Within r2SCAN, Co4CuTi3 (space group R-3m, no. 166) is found to have an a-axis length of 4.092 Å, a lattice parameter c of 20.12 Å, a calculated density of 7.562 g/cm^3 and a mean distance to the closest neighbouring atom of 2.446 Å.
Within PBEsol, Cr4CuInSe8 (space group F-43m, no. 216) (spins parallel) is found to have an a-axis length of 10.51 Å, a calculated density of 5.832 g/cm^3 and a mean distance to the closest neighbouring atom of 2.483 Å. Experimentally, Cr4CuInSe8 (cubic breathing-pyrochlore spinel, Cu/In ordered, F-43m) has a = 10.555 Å (150 K, neutron powder diffraction).
Within r2SCAN+rVV10, cotunnite-type SnCl2 (space group Pnma) (started as Pnma) is found to have an a-axis length of 7.802 Å, a lattice parameter b of 4.324 Å, a lattice parameter c of 9.268 Å, a calculated density of 4.028 g/cm^3, a mean distance to the closest neighbouring atom of 2.679 Å and a smallest separation between any tin atom and another atom of 2.644 Å. As measured, it has a = 7.793, b = 4.43, c = 9.207 Å (diffraction, on the paper's own axes) and a density of 3.95 g/cm³ (given as specific gravity).
RuTa5 (space group C2/m, no. 12) was studied in r2SCAN, where its a-axis length equals 10.33 Å, its lattice parameter b equals 3.247 Å, its lattice parameter c equals 6.504 Å, its calculated density equals 16.19 g/cm^3, its mean distance to the closest neighbouring atom equals 2.782 Å and its angle between the a and c axes of the conventional cell equals 109.0 degrees.
Within HSE06, K3NaNb4O12 (space group Im-3m, no. 229) is found to have an a-axis length of 7.935 Å, a calculated density of 4.678 g/cm^3 and a mean distance to the closest neighbouring atom of 2.148 Å.
Hf2TiIrO8 (space group C2/m) was studied in r2SCAN, where its a-axis length equals 9.403 Å, its lattice parameter b equals 6.297 Å, its lattice parameter c equals 4.701 Å, its calculated density equals 8.651 g/cm^3, its mean distance to the closest neighbouring atom equals 1.991 Å and its angle between the a and c axes of the conventional cell equals 90.58 degrees.
B11 TiAu (space group P4/nmm) (-0.8% uniaxial strain along [001]) was studied in r2SCAN, where its a-axis length equals 3.338 Å, its lattice parameter c equals 6.042 Å, its calculated density equals 12.08 g/cm^3, its mean distance to the closest neighbouring atom equals 2.722 Å, its minimum first-shell distance around Au equals 2.722 Å and its longest Au–neighbour distance in the first coordination sphere equals 3.338 Å. As measured, unstrained TiAu (TiCu type (B11), P4/nmm) has a = 3.33 Å (room-temperature phase).
Br6In2KSc (space group R3, no. 146) (at 1.5 GPa) was studied in PBEsol, where its a-axis length equals 7.958 Å, its lattice parameter c equals 16.61 Å, its calculated density equals 4.337 g/cm^3, its mean distance to the closest neighbouring atom equals 2.759 Å, its minimum first-shell distance around Sc equals 2.595 Å and its longest Sc–neighbour distance in the first coordination sphere equals 2.633 Å.
C2ClNO (space group P-1, no. 2) was studied in HSE06+D3, where its a-axis length equals 4.126 Å, its lattice parameter b equals 6.893 Å, its lattice parameter c equals 6.842 Å, its calculated density equals 1.590 g/cm^3, its mean distance to the closest neighbouring atom equals 1.281 Å and its minimum first-shell distance around C equals 1.152 Å.
InO6Sc2Ti (space group R3, no. 146) (at 2 GPa) was studied in r2SCAN, where its a-axis length equals 5.321 Å, its lattice parameter c equals 14.27 Å, its calculated density equals 4.964 g/cm^3, its mean distance to the closest neighbouring atom equals 2.048 Å, its minimum first-shell distance around Sc equals 2.063 Å and its longest Sc–neighbour distance in the first coordination sphere equals 2.201 Å.
Al2BaO6Sn (space group P4/mmm, no. 123) was studied in r2SCAN, where its a-axis length equals 3.801 Å, its lattice parameter c equals 7.379 Å, its calculated density equals 6.323 g/cm^3 and its mean distance to the closest neighbouring atom equals 2.005 Å.
O6Pb2SnZr (space group Pm, no. 6) was studied in r2SCAN, where its a-axis length equals 4.170 Å, its lattice parameter b equals 4.125 Å, its lattice parameter c equals 8.298 Å, its calculated density equals 8.382 g/cm^3, its mean distance to the closest neighbouring atom equals 2.105 Å and its angle between the a and c axes of the conventional cell equals 90.91 degrees.
FeH6Mg2 (space group Fm-3m, no. 225) was studied in r2SCAN, where its a-axis length equals 6.345 Å, its calculated density equals 2.873 g/cm^3 and its mean distance to the closest neighbouring atom equals 1.701 Å. Experimentally, it has a = 6.446 Å (K2PtCl6 type) and a density of 2.72 g/cm³.
Within PBEsol, oxide argyrodite BrLi6O5P is found to have an a-axis length of 8.272 Å, a calculated density of 2.728 g/cm^3 and a mean distance to the closest neighbouring atom of 1.860 Å. Experimentally, it has a = 8.297 Å (X-ray diffraction).
Ag5MgZn2 (space group I4/mmm, no. 139) was studied in r2SCAN, where its a-axis length equals 6.519 Å, its lattice parameter c equals 6.233 Å, its calculated density equals 8.707 g/cm^3 and its mean distance to the closest neighbouring atom equals 2.782 Å.
Within r2SCAN+rVV10, FeI3 (space group R-3, no. 148) is found to have an a-axis length of 6.953 Å, a lattice parameter c of 20.01 Å, a calculated density of 5.192 g/cm^3 and a mean distance to the closest neighbouring atom of 2.766 Å.